Simulation summary

Calculations on MgSiS3 (R-3) with r2SCAN yield a formation energy of -0.98 eV/atom. Calculations on trigonal CoCa2O3 (P-3m1) with PBEsol yield a net magnetic moment of 0.50 μB/atom. With HSE06, we obtain for tetragonal ErSi2 (I4_1/amd) (remark: doubtful: it relaxed to a cell whose proportions differ from the given one's by over 8%) a net magnetic moment of 0.73 μB/atom. Calculations on tetragonal GaZn2La3 (P4/mmm) ((100) biaxial strain, ε = -1.5%) with HSE06 yield a density of states within about 0.2 eV of the Fermi level of 0.905 states/eV per atom, an energy relative to the unstrained cell of 2.568 meV/atom and a mean in-plane stress, positive in tension of -0.989 GPa. With PBEsol+DMFT, we obtain for orthorhombic TiBaS3 (Cmmm) a largest lasting moment of a d shell in the paramagnet of 0.000 μB and a largest instantaneous moment of a d shell of 1.450 μB. As measured, unstrained InSbSe3 (Pnma) has a band gap of 0.92 eV (optical measurement). With GW (G0W0 from HSE06), we obtain for orthorhombic InSbSe3 (Cmc2_1) (ε_[100] = -3%, uniaxial) a calculated band gap of 1.02 eV. With PBEsol, we obtain for trigonal Al3CuPt2 (P-3m1) a volume of 13.9 Å³/atom. With LDA, we obtain for monoclinic ZrY2C3 (C2/m) a density of states within about 0.4 eV of the Fermi level of 0.636 states/eV per atom. With PBEsol, we obtain for Mg2Zn3Se3Te2 (Cm) a volume of 26.1 Å³/atom. With DD-RSH-CAM, we obtain for Li2ScBS4 (I-4) (on the lattice of Li2AlBS4) a calculated smallest direct gap of 4.338 eV. Calculations on hexagonal CaO (P6_3/mmc) ((0001) biaxial strain, ε = +1.5%) with PBEsol yield an energy relative to the unstrained cell of 5.046 meV/atom and a mean in-plane stress, positive in tension of 3.895 GPa. Calculations on rhombohedral CdCN2 (R-3m) ((11-20) plane strained biaxially by +1.6%, remaining dimensions unchanged) with TM yield a calculated band gap of 2.22 eV. In experiments on Ge0.25Si0.75 (diamond-type random alloy, Fd-3m), the highest zone-centre phonon is 502 cm⁻¹ (film, 300 K, Raman scattering). Calculations on monoclinic ordered Ge0.25Si0.75 (P2/m) with GFN1-xTB (tight binding) (remark: without LO-TO splitting) yield a highest zone-center phonon frequency of 444 cm-1. Calculations on rhombohedral ZnCaBr2 (R-3m) with PBEsol (remark: without LO-TO splitting) yield a highest zone-center phonon frequency of 235 cm-1. With HSE06, we obtain for rhombohedral AgScTe2 (R3m) a calculated smallest direct gap of 1.885 eV. With LDA, we obtain for tetragonal Al2Zn2Ba (P4/mmm) a volume of 20.8 Å³/atom. With PET-OMat-S+D3(BJ) (machine-learned potential), we obtain for triclinic PtSn3S4Se2Te2 (P1) a lowest optical phonon at the zone centre (negative if imaginary) of 55.73 cm⁻¹. Calculations on hexagonal CuSrGe (P6_3/mmc) ((11-20) plane strained biaxially by +1.6%, remaining dimensions unchanged) with r2SCAN+D3(BJ)-ATM yield a density of states within about 0.2 eV of the Fermi level of 0.713 states/eV per atom, an energy relative to the unstrained cell of 4.753 meV/atom and a mean in-plane stress, positive in tension of 1.994 GPa. With r2SCAN, we obtain for tetragonal Al3Rh2Nb (P4/mmm) ((001) biaxial strain, ε = +2%) a lowest optical phonon at the zone centre (negative if imaginary) of 112.2 cm⁻¹. With PBEsol, we obtain for monoclinic MoWSiGe3 (Cm) a phonon-limited resistivity at 300 K of 26.7 μΩ cm. With PBEsol, we obtain for monoclinic CdZn3Mg2Se4Te2 (Cm) a bulk modulus of 49 GPa. Calculations on tetragonal Cu2MgCa3 (P4/mmm) with PET-OMat-S (machine-learned potential) yield a volume of 25.3 Å³/atom. Calculations on K4InI3Br2 (C2/m) (+3% uniaxial strain along [010]) with PBEsol yield a volume of 40.3 Å³/atom. With r2SCAN+rVV10, we obtain for orthorhombic Ni2W (Immm) ((001) biaxial strain, ε = -2%) a volume of 11.7 Å³/atom.